DFT results

InTi₄SiC₂ [#187] by PBEsol -> N(E) within ~0.2 eV of EF 0.396 states/eV per atom, GH 115.0 GPa, Young's modulus E in the Hill approximation 276.9 GPa, elastic tensor component C11 309.6 GPa, elastic tensor component C12 77.83 GPa, elastic tensor component C13 82.49 GPa
TiTaGe₂ [#10] by PET-OMat-S (machine-learned potential) -> heat of formation -0.27 eV per atom
SnAg₂MgSe₄ [#121], ε_biax = +1% in the (100) plane by SevenNet-l3i5+D3(BJ) (machine-learned potential) -> lowest Γ-point phonon frequency excluding acoustic modes (imaginary reported as negative) 26.85 1/cm
AlGa₇S₈ [#156], ε = +1% along [112̄0], all other strain components zero by PET-MAD-S 1.6+D3(BJ) (machine-learned potential) -> lowest Γ-point phonon frequency excluding acoustic modes (imaginary reported as negative) 14.64 1/cm
MoSrF₆ [#149] by LDA -> net magnetization 0.25 Bohr magnetons per atom
SrAuZn3 [I4mm] by HSE06 -> N(E) within ~0.2 eV of EF 0.444 states/eV per atom
MoMgSrBaO₆ [#216], external pressure of 10 GPa by PBEsol -> average volume per atom 11.9 Å3/atom
MoWRh6 [P-6m2] by HSE06 -> bulk elastic modulus 321 GPa
PdLaP [#216] by PBEsol -> heat of formation -1.00 eV per atom
AlSc₄CuTe₈ [#111] by PET-OMat-S (machine-learned potential) -> average volume per atom 36.0 Å3/atom
Pd₃Mo [#59] by LDA -> average volume per atom 14.2 Å3/atom
nickel monoboride [#62] by HISS -> N(E) within ~0.2 eV of EF 0.234 states/eV per atom
YAg2In4 [P4/mmm] by r2SCAN -> ρph(300 K) in the ab plane 20.09 μΩ-cm, c-axis resistivity due to electron-phonon scattering at 300 K 32.49 μΩ-cm, λep 0.542, average distance an electron travels between collisions at 300 K 7.675 nm
CdZn3Se3Te [Cm] by r2SCAN -> calculated smallest valence-to-conduction band gap at the same k-point 0.846 eV
YCu2Si2 [I4/mmm] by r2SCAN -> heat of formation -0.64 eV per atom
Au₄VNb₃ [#139] by PBEsol+SOC (remark: doubtful: it includes the strain energy of another functional's geometry) -> energy of mixing ΔE_mix (reference states: NbAu and VAu, both in space group P4/mmm) 19.56 meV per atom
Pb₅Se₄Te [#166], ε_biax = -1% in the (0001) plane by r2SCAN (remark: without LO-TO splitting) -> top zone-centre optical mode 150 1/cm
Mg₄SrGe₃ [#123] by PET-OMAD-S (machine-learned potential) -> GH 31.89 GPa, Young's modulus E in the Hill approximation 78.05 GPa, elastic tensor component C11 95.02 GPa, elastic tensor component C12 14.83 GPa, elastic tensor component C13 29.26 GPa, elastic tensor component C33 87.47 GPa
OsMgO₄ [#30] by revTPSS -> N(E) within ~0.4 eV of EF 0.542 states/eV per atom
Al₂PAs [#156], ε_biax = -2.4% in the (0001) plane by r2SCAN -> lowest Γ-point phonon frequency excluding acoustic modes (imaginary reported as negative) 91.73 1/cm, average lattice thermal conductivity at 300 K 63.53 W/(m·K), in-plane (⊥ c) lattice thermal conductivity at 300 K 69.09 W/(m·K), lattice thermal conductivity parallel to c (300 K) 52.42 W/(m·K), isotopically pure lattice thermal conductivity κ_pure at 300 K, averaged over x, y and z 63.53 W/(m·K)
Ga₂CuAgSe₂Te₂ [#5] by SevenNet-l3i5 (machine-learned potential) -> average volume per atom 27.0 Å3/atom
TiGeSi₂O₈ [#71], biaxially strained by +1.6% in the (001) plane, cell otherwise fixed by rigid-ion Morse (force field) -> E(ε) − E(0) 10.41 meV per atom, direction-averaged in-plane stress σip (positive for tension) 10.99 GPa
B2 rhodium aluminide [#221], ε_biax = -2% in the (110) plane by HSE03 -> average volume per atom 12.8 Å3/atom
GaCuGe [#216] by PET-OMat-S (machine-learned potential) -> polycrystalline longitudinal elastic wave velocity vl 3.936 km s⁻¹, shear sound speed (polycrystalline) 1.718 km s⁻¹, ΘD (elastic) 225.2 K
Cd₂MgTe₃ [#36] by HSE06 -> calculated smallest valence-to-conduction band gap at the same k-point 2.142 eV
PH₂F₃ [#63], external pressure of 0.5 GPa by r2SCAN+D3(BJ) (remark: doubtful: it relaxed to a cell whose proportions differ from the given one's by over 8%) -> lowest Γ-point phonon frequency excluding acoustic modes (imaginary reported as negative) -30.21 1/cm
VMgGe [#129], external pressure of 4 GPa by HSEsol -> calculated energy gap 0.00 eV
Pb₅SnS₆ [#162] by LDA -> lowest Γ-point phonon frequency excluding acoustic modes (imaginary reported as negative) -85.21 1/cm
BaAs₂Sb [#12] by r2SCAN -> calculated smallest valence-to-conduction band gap at the same k-point 0.922 eV
barium nitride hydride [#160] by PBEsol -> average volume per atom 22.8 Å3/atom; vs experiment: Ba2NH (R-3m): volume = 23.97 Å³/atom (293 K, diffraction)
BaAu2BAs [I4mm], on the lattice of BaIr2BAs by r2SCAN -> average nearest-neighbor distance 2.506 Å, mean distance between the gold site and the 2 closest atoms 2.207 Å
SnGe₂Si₂C [#1] by HSE06 -> heat of formation 0.25 eV per atom